{"compound": "monoclinic I3 Sb1 Zn3", "space_group": "Pm, no. 6", "method": "PET-OMAD-S (machine-learned potential)", "shear modulus (Hill average) [GPa]": 11.62, "Young's modulus (Hill average) [GPa]": 29.09, "Poisson's ratio (Hill average)": 0.251, "longitudinal speed of sound in a polycrystal [km/s]": 2.645, "transverse speed of sound in a polycrystal [km/s]": 1.524, "elastic Debye temperature [K]": 156.9}
{"compound": "tetragonal Ta4 W3", "space_group": "I4/mmm, no. 139", "method": "r2SCAN", "volume [Å³ per atom]": 17.0}
{"compound": "Ti3Pt", "space_group": "Pm-3n", "system": "+2% biaxial strain in the (111) plane, other dimensions held", "method": "r2SCAN", "lowest optical phonon at the zone centre (negative if imaginary) [cm⁻¹]": 107.8}
{"compound": "AuIrS2", "space_group": "R-3m", "system": "+2% uniaxial strain along [0001]", "method": "HSE06", "lattice constant a [Å]": 3.565, "lattice constant c [Å]": 21.08, "density [g/cm³]": 9.731, "mean distance to the nearest neighbour [Å]": 2.345, "shortest distance from Au to its first shell of neighbours [Å]": 2.337, "longest distance from Au to its first shell of neighbours [Å]": 2.337}
{"compound": "hexagonal Cr1 S1", "space_group": "P6_3/mmc, no. 194", "method": "PBEsol", "remark": "not the ground state", "magnetic moment [μB per atom]": 1.18}
{"compound": "rhombohedral Be1 Te2 Zn1", "space_group": "R3m, no. 160", "method": "r2SCAN0", "calculated smallest direct gap [eV]": 3.988}
{"compound": "rhombohedral Hf3 N3 Ta1", "space_group": "R3m, no. 160", "method": "r2SCAN+D3(BJ)-ATM", "volume [Å³ per atom]": 12.8}
{"compound": "trigonal C3 Nb1 Ru2 W3", "space_group": "P3m1, no. 156", "method": "r2SCAN", "density [g/cm³]": 12.99, "mean distance to the nearest neighbour [Å]": 2.096, "lattice constant a [Å]": 3.094, "lattice constant c [Å]": 13.60, "mean distance from the Ru site to its 3 nearest neighbours [Å]": 2.044}
{"compound": "orthorhombic In1 S1", "space_group": "Pnnm, no. 58", "system": "-0.5% biaxial strain in the (001) plane", "method": "PBEsol", "calculated band gap [eV]": 0.80, "observed": "unstrained In1 S1 (Pnnm): band gap 1.9 eV (single crystal, 300 K, optical measurements)"}
{"compound": "rhombohedral Al3 In2 N5", "space_group": "R3m, no. 160", "system": "+2% biaxial strain in the (0001) plane, other dimensions held", "method": "SevenNet-0+D3(BJ) (machine-learned potential)", "energy relative to the unstrained cell [meV/atom]": 12.57, "mean in-plane stress, positive in tension [GPa]": 7.712}
{"compound": "TaVB4", "space_group": "P6/mmm", "method": "PBEsol", "resistivity times mean free path, ρλ (along c) [10⁻¹⁶ Ω m²]": 7.968}
{"compound": "cubic Mo1 V4 Zr1", "space_group": "F-43m, no. 216", "method": "HSE06", "lowest optical phonon at the zone centre (negative if imaginary) [cm⁻¹]": 183.7}
{"compound": "rhombohedral In2 N4 Sc1 Y1", "space_group": "R3m, no. 160", "system": "-3% uniaxial strain along [0001]", "method": "PBEsol", "volume [Å³ per atom]": 12.4}
{"compound": "tetragonal Al2 Be1 Te4", "space_group": "I-4, no. 82", "method": "PBEsol", "static dielectric constant": 10.4}
{"compound": "monoclinic In4 S1 Se2 Te1", "space_group": "Cm, no. 8", "system": "-1.5% biaxial strain in the (100) plane", "method": "HSE06+D3(BJ)", "remark": "without LO-TO splitting", "highest zone-center phonon [cm⁻¹]": 291}
{"compound": "BaIr", "space_group": "R-3m", "system": "at 2 GPa", "method": "PBEsol", "remark": "doubtful", "magnetic moment [μB per atom]": 0.19}